First-principles data

r²SCAN+rVV10 gives Na4TeO5 (P-1) a net magnetic moment μ of 0.0 μB/atom.
r²SCAN predicts that NaCu7Sb8F48 (Fm-3m) has a bulk modulus B0 of 54 GPa.
In the lab, Fe23B6 (Fm-3m) shows a volume of 10.74 Å³/atom (diffraction). r²SCAN gives Cr23C6-type Fe23B6 a volume of 10 Å^3/atom.
r²SCAN gives the (1-10) face of lutetium indium aluminum nitride (LuIn24Al7N32) (P1) a surface energy σ of 1.6 J/m2.
r²SCAN gives CoNi7Si8 (Pm) a net magnetic moment μ of 0.0 μB/atom.
r²SCAN predicts that barium niobium vanadium oxide (Ba8Nb7VO28) (Cm) has an elastic shear modulus of 15 GPa and a Young's modulus of 40 GPa.
r²SCAN predicts that the Rh-Zn compound Rh7Zn (Fm-3m) has a ΔE for the lowest-energy site swap of two unlike atoms of 0.42 eV.
r²SCAN gives the (100) face of gadolinium bismuth aluminum oxide (Gd11BiAl20O48) (F222) (remark: may be polar) a surface energy σ of 2.2 J/m2.
As measured, LaNi5P3 (Cmcm) has a volume of 13.62 Å³/atom (diffraction). r²SCAN gives LaNi5P3 (Cmcm) a volume of 13 Å^3/atom.
r²SCAN+rVV10 predicts that Zr3GeO8 (I-42m) has an elastic shear modulus of 69 GPa and a Young's modulus of 189 GPa.
a search for surface states (r²SCAN+rVV10) predicts that magnesium cadmium sulfide (MgCd2S3) (Cmc2_1) (remark: may differ on a face or cut of like energy) has a computed energy depth to which empty surface states extend into the bandgap of 0.00 eV, a computed extension of filled surface states into the gap from the valence band edge of 0.06 eV and a computed combined extension of occupied and unoccupied surface states into the gap of 0.06 eV.
B3LYP gives copper aluminum rhodium oxide (Cu8Al7RhO16) (R-3m) a computed energy band gap of 3.5 eV.
r²SCAN predicts that tantalum vanadium carbide (TaV3C) (Pnma) has an enthalpy of formation of -0.4 eV per atom.
RPBE gives the (001) face of Zr-Nb-Ag compound ZrNbAg (P4/nmm) (slab: large) a RPBE ΔE_ads(*F) of -1.007 eV.
r²SCAN+D4 gives tetradymite (Bi2Te2S) a bulk modulus B0 of 28 GPa.
HSE06 predicts that BaEuHfZrO6 (F-43m) has an enthalpy of formation of -3.4 eV per atom.
r²SCAN predicts that the PbTi(BO3)2 (10-17) surface (R-3) has a surface energy σ of 0.6 J/m2.
r²SCAN predicts that lithium calcium antimonide (LiCaSb) (Pnma) has a ρ_calc of 3.80 g/cm^3, an energy above the convex hull of competing phases of -85 meV atom⁻¹ and a cohesive energy per atom of 3.18 eV per atom.
r²SCAN+U predicts that O3-type NaCrO2 has a net magnetic moment μ of 0.0 μB/atom.
r²SCAN predicts that MgFeGaO4 (Imma) has a net magnetic moment μ of 0.0 μB/atom.
r²SCAN+rVV10 gives columbite CdTa2O6 a net magnetic moment μ of 0.0 μB/atom.
r²SCAN gives the (31-1) face of thorium titanium oxide (ThTi2O6) (C2/c) a surface energy σ of 1.0 J/m2.
r²SCAN gives La3SbO7 (Cmcm) a net magnetic moment μ of 0.0 μB/atom.
HSE06 gives sodium tin oxide (Na2Sn4O9) (P-3c1) a volume of 12 Å^3/atom.